Calculated properties

We ran HSE06 on ordered Mg$_{0.75}$Zn$_{0.25}$Se (space group P$\bar{4}$3m) and found that its calculated lowest direct bandgap is 3.25 eV and its calculated E$_g$^SOC is 3.11 eV.
When Ba$_2$UO$_5$ (space group Pnma) is calculated with r2SCAN, the ΔH$_f$ is -3.33 eV atom⁻¹.
When ZrO2 (space group P21/m) is calculated with HSE06, the calculated lowest direct bandgap is 5.71 eV. In experiments on ZrO2 (monoclinic, P21/c), the smallest direct gap is 5.3 eV (electron energy loss spectroscopy).
When HfTa$_3$Ge$_4$Sb$_3$Te (space group P4mm) is calculated with r2SCAN, the ΔH$_f$ is -0.31 eV atom⁻¹.
We ran HSE06 on ScOI (space group P6cc) and found that its calculated lowest direct bandgap is 4.13 eV, its calculated E$_g$^SOC is 3.88 eV, its crystal density is 3.45 g cm⁻³ and its energy above the lowest-energy combination of other phases is 96 meV atom⁻¹.
When Zr$_3$Mn$_2$Ge$_3$ (space group Cmcm) is calculated with r2SCAN, the bulk modulus B is 122 GPa.
We ran r2SCAN+U+rVV10 on the (01-1) surface of Fe2Mo3O12 (space group P-1) and found that its surface energy σ is 0.41 J/m².
We ran r2SCAN on the (120) surface of ZnMoO$_4$ (space group P2/c) and found that its surface energy σ is 0.67 J/m².
When RbKBa$_5$Nb$_8$O$_{26}$ (space group P2/m) is calculated with r2SCAN, the magnetic moment per atom is 0.00 μ_B/atom.
We ran r2SCAN on the (103) surface of LuHf$_2$ZrN$_5$ (space group Cm) and found that its surface energy σ is 1.34 J/m².
When Ca$_2$Sc$_2$O$_5$ (space group P$\bar{3}$m1) is calculated with HSE06, the calculated lowest direct bandgap is 5.40 eV.
We ran r2SCAN on Ni$_3$IrN (space group Pm$\bar{3}$m) and found that its calculated band gap is 0.00 eV.